Calculated properties

## MoReS4 in P-3m1
MACE-MPA-0 (machine-learned potential) results
remark: doubtful: it includes the strain energy of another functional's geometry
heat of formation: -0.57 eV per atom

## Sr2KAsF2 in P-6m2, 2 GPa
GGA-PBEsol results
cell parameter a: 3.985 Å
cell parameter along the c axis: 10.12 Å
ρ: 3.905 g/cc
mean NN distance: 2.836 Å
average distance from the Sr site to its 6 nearest neighbors: 2.870 Å

## GaAlAsSb in R3m
GGA-PBE results
theoretical bandgap energy: 0.23 eV

## theta-Al2O3 in C2/m
SevenNet-0+D3(BJ) (machine-learned potential) results
volume: 9.5 Å^3/atom
expt.: volume 9.37 Å³/atom (diffraction)

## Al3InN4 in P3m1
GGA-PBE results
total (electronic + ionic) dielectric constant: 10.0

## 4H-SiC in P63mc, started as P63mc (form 1)
r2SCAN+D3(BJ) results
heat of formation: -0.38 eV per atom
expt.: formation enthalpy -66.6 kJ/mol (4H)

## SnSi4Ge5 in I-4
PET-OMat-S (machine-learned potential) results
c44: 56.74 GPa
ν (Hill average): 0.213
hardness (Vickers, empirical estimate): 6.993 GPa
longitudinal sound speed in the polycrystalline material: 5.473 km s⁻¹
S-wave velocity of the polycrystalline material: 3.304 km s⁻¹
Debye temperature derived from elastic moduli: 381.0 K

## Fe3PtPd in P4mm
GGA-PBEsol results
density of states within about 0.2 eV of the Fermi energy: 0.744 states/eV per atom
spin polarisation in the vicinity of the Fermi level: -34.25 %
maximum spin magnetic moment on a single atom: 2.909 μB

## rocksalt cerium antimonide, biaxially strained by +2% in the (001) plane
GGA-PBEsol results
Fermi velocity averaged over the Fermi surface: 0.636 10⁵ m/s
maximum spin magnetic moment on a single atom: 0.746 μB
energy relative to the unstrained structure: 11.74 meV/atom
⟨σ∥⟩ (tension positive): 2.963 GPa
expt.: unstrained CeSb (magnetically ordered phases, Fm-3m): ordered moment 2 μB (for Ce, quoted from earlier experiments)

## NaCl-type tin selenide
RPBE results
remark: doubtful
arithmetic mean of the Voigt and Reuss shear moduli: 27.65 GPa
E_Hill: 68.66 GPa
c44: 18.33 GPa
ν (Hill average): 0.242
longitudinal sound speed in the polycrystalline material: 3.770 km s⁻¹
S-wave velocity of the polycrystalline material: 2.200 km s⁻¹
expt.: SnSe (Pnma): transverse speed of sound 1250 m/s (ultrasonic pulse echo); SnSe (α, Pnma): shear modulus 16 GPa, Young's modulus 39 GPa, Poisson's ratio 0.22, longitudinal speed of sound 2717 m/s

## Ti3Ba4O10 in Cmce
B3LYP results
theoretical lowest direct band-gap energy E_dir: 3.772 eV

## W2RbO6 in Fm-3m, biaxially strained by -3% in the (001) plane
SevenNet-l3i5 (machine-learned potential) results
volume: 13.1 Å^3/atom

## CaGeSi in R3m
GGA-PBE results
cell parameter a: 3.923 Å
cell parameter along the c axis: 15.83 Å
ρ: 3.325 g/cc
mean NN distance: 2.694 Å

## PdAuSn8 in C222
GGA-PBE results
heat of formation: -0.15 eV per atom

## AgLi5O2S in P4/mmm
GGA-PBEsol results
volume: 12.9 Å^3/atom

## HfZr3Ti2N6 in Cm, -0.5% biaxial strain in the (001) plane
PET-OMat-S (machine-learned potential) results
volume: 11.2 Å^3/atom

## WSnSe4 in P2/m
rev-vdW-DF2 results
heat of formation: -0.28 eV per atom

## AlGa2ScO6 in Cm, +1.5% equibiaxial strain in (100), other strain components zero
GGA-PBE results
mean NN distance: 1.898 Å
minimum distance from Ga to its nearest neighbors: 1.834 Å
maximum distance from Ga to its first-shell neighbors: 1.984 Å

## SnSi3O8 in C2
GGA-PBEsol results
average electron effective mass: 0.83 m_0

## TiCrCN in R3m
SevenNet-0 (machine-learned potential) results
remark: not the ground state
minimum optical phonon frequency ω_min at the Γ point (imaginary modes negative): -106.0 cm^-1

## Al2AsSb in P-4m2, on the lattice of Al2PSb
GGA-PBEsol results
mean NN distance: 2.483 Å
average distance from the As site to its 4 nearest neighbors: 2.450 Å

## LaFe4Sn2 in P42/mnm
GGA-PBE results
cell parameter a: 8.022 Å
cell parameter along the c axis: 4.058 Å

## body-centered cubic tantalum
TPSS results
bulk elastic modulus: 209 GPa
expt.: bulk modulus 194.2 GPa (298 K, isothermal, ultrasonic)

## SnSi2 in P-3m1
GGA-PBE results
ρ: 3.835 g/cc
mean NN distance: 2.434 Å
cell parameter a: 4.147 Å
cell parameter along the c axis: 10.17 Å
average distance from the Sn site to its 4 nearest neighbors: 2.642 Å